Formula, Space group, Method, Remark, Result, measured
cubic KBH4, F-43m, r²SCAN+rVV10, -, theoretical electronic band gap 6.42 eV, -
orthorhombic CaCsI3, #62, r²SCAN+rVV10, -, net spin moment 0.00 μB per atom, -
tetragonal ZnSb2, #96, r²SCAN+rVV10, -, formation enthalpy 0.02 eV per atom, -
orthorhombic CdCa2As2, #36, r²SCAN+rVV10, without LO-TO splitting, highest phonon wavenumber at q = 0 (without LO–TO splitting) 249 cm⁻¹, -
orthorhombic PdBr2F, #71, r²SCAN+rVV10, -, average volume per atom 21.6 Å³/atom, -
chalcopyrite SnZnP2, #122, r²SCAN, -, formation enthalpy -0.28 eV per atom, formation enthalpy -86.6 kJ/mol
hexagonal BiBaLi, #194, r²SCAN+rVV10, -, "maximum eigenvalue of the hole effective-mass tensor 0.49 m_0; splitting between the top two valence bands at the VBM 0.03 eV; minimum CB to CB+1 separation ΔE_min around the CBM 0.37 eV; minimum VB1–VB2 splitting over states near the VBM 0.00 eV; max(⟨me*⟩, ⟨mh*⟩) 0.38 m_0; contrast between electron and hole directions 5.6", -
1T-ZrTe2, #164, r²SCAN+rVV10, -, formation enthalpy -1.06 eV per atom, "formation enthalpy -294.1 kJ/mol (powder, 298.15 K, fluorine combustion calorimetry)"
monoclinic ZrS3, #11, "r²SCAN+rVV10, averaged at 300 K", -, average hole effective mass 0.99 m_0, "hole mass 0.87 m_e (along b, nano-ARPES)"
tetragonal Ga2MgTe4, #82, r²SCAN+rVV10, -, average volume per atom 31.9 Å³/atom, -
cubic ZnCaSi, #216, HSE, -, theoretical lowest direct bandgap 1.84 eV; mass density 3.27 g/cm^3; formation energy with respect to competing phases 208 meV atom⁻¹, -
ScTcAl2, Fm-3m, r²SCAN, -, average volume per atom 15.8 Å³/atom, -